PrAgAs2 (Pnma): calculated and measured properties

### Volume
| source | value | notes |
|---|---|---|
| lab | 21.57 Å³/atom | diffraction |
| r²SCAN | 22.29 Å³/atom | calculated |
| r²SCAN+rVV10 | 21.95 Å³/atom | calculated |